Calculated properties

DD-RSH-CAM run on LiSi₂N₃ [Cmc2₁, no. 36] finished: theoretical DD-RSH-CAM Eg(min. direct) − Eg(fundamental) = 0.45 eV
PBE run on BaO (barium oxide) [Cmcm, no. 63] finished: E_f = -2.4 eV atom⁻¹ [experiment: BaO (Fm-3m): formation enthalpy = -553.5 kJ/mol]
r2SCAN run on Li₃MnGaO₄ [P4̄2c, no. 112] finished: E_f = -2.0 eV atom⁻¹
HSEsol run on ZnTe (zinc telluride) [F4̄3m, no. 216] finished: total magnetic moment per atom = 0.0 μB per atom
r²SCAN+rVV10 run on Cs2LiRhCl6 [Fm-3m] finished: total magnetic moment per atom = 0.0 μB per atom
r2SCAN run on Fe₅RhSi₂ [P4̄m2, no. 115] finished: ρ = 7.84 g/cm3, cohesive energy Ec = 5.08 eV atom⁻¹, density of states at the Fermi energy = 0.59 per eV per atom
r2SCAN run on Ag(BF₄)F [C2/c, no. 15] finished: theoretical Eg^dir = 1.23 eV
r2SCAN run on Ba₂Pt₃Zn₁₄ [R3m, no. 160], non-spin-polarized finished: E_f = -0.4 eV atom⁻¹
HSE06+D3 run on Mg₂P₂Se₆ [R3̄, no. 148] finished: volume = 22 Å3/atom [experiment: volume = 23.91 Å³/atom (diffraction)]
r²SCAN+rVV10 run on Bi2Cd2Se5 [P-3m1] finished: ρ = 6.64 g/cm3, signed distance to the hull of all other phases (positive above) = 70 meV atom⁻¹, cohesive energy Ec = 2.86 eV atom⁻¹
r2SCAN run on EuIrGe [I41md] finished: total magnetic moment per atom = 0.0 μB per atom
r²SCAN+rVV10 run on Rb2LiSb [Fm-3m], no spin finished: theoretical Eg = 0.3 eV
HSEsol run on NaCaBi [F4̄3m, no. 216] finished: total magnetic moment per atom = 0.0 μB per atom
r2SCAN run on Ca₃Er₄Rh₂Po₂ [Imm2, no. 44] (remark: 4f moments left out) finished: total magnetic moment per atom = 0.1 μB per atom
r²SCAN+U run on KNiSnO₄ [C2, no. 5] finished: E_f = -1.6 eV atom⁻¹
r2SCAN run on CeOs₄B₄ [P4₂/n, no. 86] finished: E_f = -0.5 eV atom⁻¹
r²SCAN+rVV10 run on LaOs2Be2 [I4/mmm] finished: total magnetic moment per atom = 0.0 μB per atom
r²SCAN+U+rVV10 run on Aurivillius phase Bi₂CoO₂F₄ [I4/mmm, no. 139] finished: total magnetic moment per atom = 0.0 μB per atom
r2SCAN run on Li₂PdO₂ [P4̄m2, no. 115] finished: volume = 10 Å3/atom [experiment: Li2PdO2 (Immm): volume = 10.41 Å³/atom (diffraction)]
HSE06 run on CsHgF [Pnma] finished: theoretical Eg^dir = 3.35 eV
r2SCAN run on Ba₂MnZn₂Sb₂O₂ [I4/mmm, no. 139] finished: E_f = -1.4 eV atom⁻¹
r²SCAN+U run on YFeF₆ [R3̄, no. 148] finished: maximum spin polarization of the current over all directions = 0.0 %, maximum altermagnetic spin splitting = 0.00 eV, average altermagnetic (AM) splitting of opposite-spin bands = 0.000 eV
r2SCAN run on Ca₂CuO₃ (dicalcium cuprate) [Cmcm, no. 63] finished: maximum magnetic moment on an individual atom = 0.52 μ_B, magnetic polarization J = 0.00 T, energy by which FM order is favored over the best competing order = -112 meV per magnetic atom [experiment: Ca2CuO3 (phase not stated): ordered moment = 0.09 μB (for Cu, very low temperature)]
r2SCAN run on Cs₂CrO₄ (cesium chromate) [P3̄m1, no. 164] finished: total magnetic moment per atom = 0.0 μB per atom